Benchmark for RbYS2 (R-3m)

Lattice constant c
- calculated, GGA-PBE: 23.03 Å
- calculated, r²SCAN: 22.96 Å
- calculated, GGA-PBEsol: 22.67 Å
- lab: 22.827 Å (302 K, diffraction)
- lab: 22.827 Å (X-ray diffraction)

Lattice constant a
- calculated, GGA-PBE: 4.077 Å
- calculated, r²SCAN: 4.066 Å
- calculated, GGA-PBEsol: 4.018 Å
- lab: 4.044 Å (X-ray diffraction)
- lab: 4.044 Å (302 K, diffraction)

Volume
- calculated, r²SCAN: 27.4 Å³/atom
- calculated, r²SCAN+rVV10: 26.98 Å³/atom
- calculated, RPBE: 28.87 Å³/atom
- calculated, rVV10: 27.46 Å³/atom
- calculated, HSE: 27.36 Å³/atom
- calculated, WC: 26.6 Å³/atom
- calculated, SCAN: 27.25 Å³/atom
- calculated, GGA-PBE: 27.62 Å³/atom
- calculated, MACE-MPA-0 (machine-learned potential): 27.89 Å³/atom
- calculated, PET-OMat-S (machine-learned potential): 27.67 Å³/atom
- calculated, PET-MAD-S 1.6 (machine-learned potential): 27.44 Å³/atom
- calculated, DFT-LDA: 25.45 Å³/atom
- calculated, optB88-vdW: 27.24 Å³/atom
- calculated, GGA-PBEsol: 26.42 Å³/atom
- lab: 26.95 Å³/atom (302 K, diffraction)